Computed values

* LuFe6Sn6 in P6/mmm: r2SCAN meta-GGA B_0 105 GPa
* CuHg2BS4 in I-42m: r²SCAN+rVV10 B_0 82 GPa
* monoclinic calcium iron fluoride CaFeF5 in P21/c: r2SCAN meta-GGA B_0 56 GPa
* La6N5 in C2/m: r²SCAN+rVV10 B_0 94 GPa
* triclinic strontium niobium oxide Sr6Nb2O11 in P1: r2SCAN meta-GGA B_0 99 GPa
* monoclinic Ba2Hg3Sn intermetallic in Cm: r²SCAN+rVV10 B_0 38 GPa
* trigonal calcium protactinium fluoride CaPaF6 in P321: r2SCAN meta-GGA B_0 86 GPa
* β-Ga2Se3 in Cc: r2SCAN meta-GGA B_0 35 GPa; vs experimental value: bulk modulus = 51 GPa (powder, high-pressure X-ray diffraction)
* La4Si2I3 in P-3m1: r²SCAN+rVV10 B_0 30 GPa
* tetragonal Hf2RhAu3 intermetallic in P4mm: r2SCAN meta-GGA B_0 180 GPa
* rock-salt YSb in Fm-3m: r²SCAN+rVV10 B_0 66 GPa; vs experimental value: bulk modulus = 58 GPa
* V3Re2Ge in P63/mmc: r2SCAN meta-GGA B_0 260 GPa